As measured, MgV2O4 (tetragonally distorted spinel, I-4m2) has an ordered moment of 0.47 μB (for V, neutron diffraction). HSE06 predicts that MgV2O4 (#74) has a density of states within about 0.4 eV of the Fermi level of 0.000 states/eV per atom and a largest spin moment on one atom of 1.712 μB.
r²SCAN+D3(BJ) predicts that a neutral Zr antisite on the Hf site (site 4 of 4) in Hf4ZrS8Te2 (#156) (45 atoms per supercell) (remark: doubtful) has a density of states within about 0.4 eV of the Fermi level of 0.214 states/eV per atom.
TASK predicts that neutral C in an interstitial position in LaRhAl4Si2 (#123) (32 atoms per supercell) has a density of states within about 0.4 eV of the Fermi level of 0.221 states/eV per atom.
HSE06 gives substitutional Ni on the Al site in Cu2Sb-type manganese aluminum germanide (#129) (1 out of 8) a density of states within about 0.4 eV of the Fermi level of 0.261 states/eV per atom, a spin polarisation near the Fermi level of -10.67 %, a net spin moment of the cell of 29.62 μB and a largest spin moment on one atom of 3.876 μB.
r2SCAN gives Ga substituting for Al in BaMgPdAl (R3m) (1 in 8) a density of states within about 0.4 eV of the Fermi level of 0.674 states/eV per atom.
PBEsol predicts that substitutional Mn on the Fe site in FePd2Ni5 (#55) (1 out of 4) has a density of states within about 0.4 eV of the Fermi level of 1.211 states/eV per atom, a spin polarisation near the Fermi level of -48.91 %, a net spin moment of the cell of 27.51 μB and a largest spin moment on one atom of 3.345 μB.
LDA gives Ta substituting for Ti in TiCu2 (Fd-3m) (1 in 8) a density of states within about 0.4 eV of the Fermi level of 1.228 states/eV per atom, a spin polarisation near the Fermi level of 25.41 % and a largest spin moment on one atom of 1.050 μB.
r²SCAN-L predicts that Cu3AgSb4 (#8) has a density of states within about 0.4 eV of the Fermi level of 0.428 states/eV per atom.
HSE06 gives SrPtAl6 (#123) a density of states within about 0.4 eV of the Fermi level of 0.246 states/eV per atom.
r²SCAN+SOC gives Mg substituting for In (8-fold site) in La9Ru4In5 (I4/mmm) (1 in 10) a density of states within about 0.4 eV of the Fermi level of 0.744 states/eV per atom.
LDA gives a neutral Si antisite on the Fe site (14-fold site) in Fe5Al2Si (#69) (32 atoms per supercell) (remark: doubtful: the average over energy may be far from the value at the Fermi level itself, and can even change the other way) a density of states within about 0.4 eV of the Fermi level of 0.879 states/eV per atom.
r2SCAN gives TaNbW2S8 (#187) a density of states within about 0.4 eV of the Fermi level of 0.345 states/eV per atom.
HSE06 predicts that a neutral Si-site vacancy (next to 1 Ge, 4 Si, 3 Ta and 2 Ti) in Ti2Ta2Ge3Si5 (#5) (24 atoms per supercell) has a density of states within about 0.4 eV of the Fermi level of 0.316 states/eV per atom.
r²SCAN+SOC gives CaCuIn2 (#63) a density of states within about 0.4 eV of the Fermi level of 0.307 states/eV per atom.
AM05 gives a neutral Pd-site vacancy (4-fold site) in Pd5S2 (#2) (28 atoms per supercell) a density of states within about 0.4 eV of the Fermi level of 0.620 states/eV per atom.
PBEsol predicts that Hf substituting for Zr (site 1 of 2) in Zr4C2SbS (P-6m2) (1 in 16) has a density of states within about 0.4 eV of the Fermi level of 0.369 states/eV per atom.
r²SCAN+SOC predicts that TaNbAu (#129) has a density of states within about 0.4 eV of the Fermi level of 0.692 states/eV per atom.
r²SCAN-L predicts that Ti2In2AgAl3 (#47) has a density of states within about 0.4 eV of the Fermi level of 0.417 states/eV per atom.
rVV10 predicts that substitutional Sb on the W site (site 2 of 2) in W2MoVSe8 (#25) (1 out of 4) has a density of states within about 0.4 eV of the Fermi level of 0.512 states/eV per atom.
N12 gives Ti4TaNbP2 (#38) a density of states within about 0.4 eV of the Fermi level of 0.732 states/eV per atom and an energy of mixing from Ti2TaP and Ti2NbP in the Cmcm structure of 0.098 meV/atom.
PBEsol predicts that a neutral Ni-site vacancy (next to 10 Ni) in HfNi11P (#12) (26 atoms per supercell) has a density of states within about 0.4 eV of the Fermi level of 1.410 states/eV per atom, a spin polarisation near the Fermi level of -2.45 % and a largest spin moment on one atom of 0.051 μB.
r²SCAN+D3(BJ) predicts that Ca2LaN2 (R-3m) has a density of states within about 0.4 eV of the Fermi level of 0.173 states/eV per atom.
r2SCAN gives Sc4C2STe (#38) a density of states within about 0.4 eV of the Fermi level of 0.199 states/eV per atom.
SOGGA11 gives Ag7AuAl2Sb (#8) a density of states within about 0.4 eV of the Fermi level of 0.296 states/eV per atom.
r²SCAN+rVV10 gives a neutral Zn antisite on the Rh site in RhNiZn2 (#123) (32 atoms per supercell) a density of states within about 0.4 eV of the Fermi level of 0.308 states/eV per atom.
PBEsol predicts that HfCu2 (#139) has a density of states within about 0.4 eV of the Fermi level of 0.432 states/eV per atom.
PBEsol predicts that substitutional P on the S site in Y5Se5S2 (#12) (1 out of 6) has a density of states within about 0.4 eV of the Fermi level of 0.146 states/eV per atom.
HSE06 predicts that a neutral Hf-site vacancy (next to 5 Co, 7 Cr and 4 Hf) in HfCrCo (#38) (36 atoms per supercell) has a density of states within about 0.4 eV of the Fermi level of 0.618 states/eV per atom.
rSCAN predicts that RuBiO4 (#63) has a density of states within about 0.4 eV of the Fermi level of 0.399 states/eV per atom, a spin polarisation near the Fermi level of 40.61 % and a largest spin moment on one atom of 0.664 μB.
HSE06 predicts that substitutional Sn on the Si site in LaMo2Si2C (#123) (1 out of 8) has a density of states within about 0.4 eV of the Fermi level of 0.352 states/eV per atom.
PBEsol predicts that substitutional Nb on the Ti site (site 3 of 4) in Ti4ZnGa11 (#99) (x_Nb = 25%) has a density of states within about 0.4 eV of the Fermi level of 0.296 states/eV per atom.
PBEsol gives substitutional Tl on the Al site in SrInAlGe2 (#156) (1 out of 9) a density of states within about 0.4 eV of the Fermi level of 0.160 states/eV per atom.